First-principles data

Within r2SCAN+U, Co3LiO6 in C2/m is found to have a volume of 9.9 Å³/atom. Within DFT (PBE), La2O2Se in Amm2 is found to have a volume of 22.8 Å³/atom. When La2O2Se (P-3m1) is measured, the volume is 20.44 Å³/atom (diffraction). Cu4CaAs2 in R-3m was studied in r2SCAN meta-GGA, where its volume equals 15.8 Å³/atom. Within r2SCAN meta-GGA, V3Na5O8 in F222 is found to have a volume of 10.6 Å³/atom. Within r2SCAN+rVV10, PbO in P213 is found to have a volume of 19.0 Å³/atom. In the lab, PbO (P4/nmm) shows a volume of 19.65 Å³/atom (30 K, diffraction). Within r2SCAN+rVV10, SnP3 in R-3m is found to have a volume of 20.9 Å³/atom. In experiments on it, the volume is 20.65 Å³/atom (diffraction). Al2ZnSe4 in Pm was studied in HSEsol, where its volume equals 23.6 Å³/atom. Experiment gives Al2ZnSe4 (I-4) a volume of 23.58 Å³/atom (diffraction). Within r2SCAN+rVV10, CdCs2IBr3 in P4/nmm is found to have a volume of 39.6 Å³/atom. AlLiRb2F6 in P-3m1 was studied in r2SCAN meta-GGA, where its volume equals 14.6 Å³/atom. Hf(SeO3)2 in P21/c was studied in r2SCAN meta-GGA, where its volume equals 15.7 Å³/atom. Within DFT (PBE), BeCaF4 in P6222 is found to have a volume of 14.8 Å³/atom. Within r2SCAN meta-GGA, NiK3SiO5 in P-1 is found to have a volume of 16.2 Å³/atom.